DFT results

## Pd5InSe (palladium indium selenide) (P4/mmm, tetragonal)
DFT (r2SCAN) results
cell parameter a: 4.049 Å
lattice parameter c: 7.089 Å
density: 10.37 g/cc
average nearest-neighbor distance: 2.637 Å
In–neighbour distance averaged over the 12 closest atoms: 2.842 Å
experiment: a = 4.027, c = 6.983 Å (powder XRD)

## uranium diboride (P6/mmm, hexagonal)
DFT (r2SCAN) results
cell parameter a: 3.077 Å
lattice parameter c: 4.022 Å
density: 13.07 g/cc
average nearest-neighbor distance: 2.079 Å
smallest interatomic separation: 1.777 Å
experiment: a = 3.131, c = 3.987 Å (AlB2 type), density 12.7 g/cm³ (hexagonal)